Calculations on TiPBr (P3m1) (under biaxial strain of -1.5% in the (0001) plane) with MACE-MPA-0+D3(BJ) (machine-learned potential) yield an elastic strain energy of 2.790 meV per atom and an average in-plane normal stress (+ tensile, − compressive) of -1.369 GPa.

With DFT (PBE), we obtain for Si2C3 (I-4m2) (applied [110]–[001] shear of +3.6%) a calculated direct band gap of 1.573 eV.

With DFT (PBEsol), we obtain for Ni2Pt (Immm) (under uniaxial strain of -2% in the [100] direction) a D(E) averaged from about 0.2 eV below to about 0.2 eV above EF of 1.502 states/eV per atom, a ⟨vF⟩ of 2.732 10⁵ m/s, a spin polarization P close to the Fermi level of -68.15 %, a highest spin magnetic moment among all atomic sites of 0.707 μB, an elastic strain energy of 5.092 meV per atom and a longitudinal stress in uniaxial tension (+) or compression (−) of -6.867 GPa.

With PBE+U, we obtain for GaCuOS (P3m1) a cell volume per atom of 15.8 A^3/atom.

Calculations on BaPb2As2O8 (P1) (+2% biaxial strain in the (010) plane) with DFT (PBE) yield an effective mass of electrons of 0.52 m₀.

Calculations on Pb2SSe (P4/nmm) (started as Pmn21) with GW (G₀W₀@PBE) yield a calculated energy gap of 0.60 eV. Measurements on PbS0.5Se0.5 (alloy, Fm-3m) find a band gap of 0.33 eV (300 K).

Calculations on NiAs-type SnPt (P63/mmc) with DFT-LDA yield a cell volume per atom of 19.8 A^3/atom. In experiments on it, the volume is 19.78 Å³/atom (diffraction).

Calculations on Ge2Sb2S2Te3 (Cm) with r2SCAN meta-GGA yield a cell volume per atom of 30.1 A^3/atom.

With AM05, we obtain for Ta6CN2 (P-31m) (P-31m order with 33% unlike pairs) a D(E) averaged from about 0.4 eV below to about 0.4 eV above EF of 0.315 states/eV per atom.

With DFT (PBEsol), we obtain for AlInN2 (P3m1) (under uniaxial strain of +1.5% in the [0001] direction) an a of 3.292 Å, a lattice parameter c of 5.524 Å, a volumetric mass density of 5.440 g/cm3, a mean distance to the closest neighbouring atom of 1.960 Å, a distance from indium to the closest atom in its first coordination shell of 2.098 Å and a longest In bond length in the first coordination shell of 2.188 Å.

With DFT (PBEsol), we obtain for VNbN2 (Pmm2) (under biaxial strain of +1.5% in the (001) plane) a D(E) averaged from about 0.2 eV below to about 0.2 eV above EF of 0.130 states/eV per atom, an elastic strain energy of 9.879 meV per atom and an average in-plane normal stress (+ tensile, − compressive) of 10.81 GPa.

Calculations on a 2D sheet of GaSe with DFT-LDA yield an ionisation energy of 6.04 eV.

With WC, we obtain for WNb3O8 (C2/m) a D(E) averaged from about 0.4 eV below to about 0.4 eV above EF of 0.448 states/eV per atom.

With optB88-vdW+U, we obtain for VO2 (P42/mnm) (constrained to the NbO2 lattice) a magnetization M of 0.33 μ_B/atom.

Calculations on HgCo2Ti (Fm-3m) (constrained to the TiCo2Sn lattice) with DFT (PBE) (remark: doubtful) yield a D(E) averaged from about 0.2 eV below to about 0.2 eV above EF of 0.418 states/eV per atom.

Calculations on WSTe (P3m1) with PBE+D3(BJ) yield an a of 3.316 Å, a lattice parameter c of 25.88 Å, a volumetric mass density of 9.255 g/cm3 and a mean distance to the closest neighbouring atom of 2.547 Å.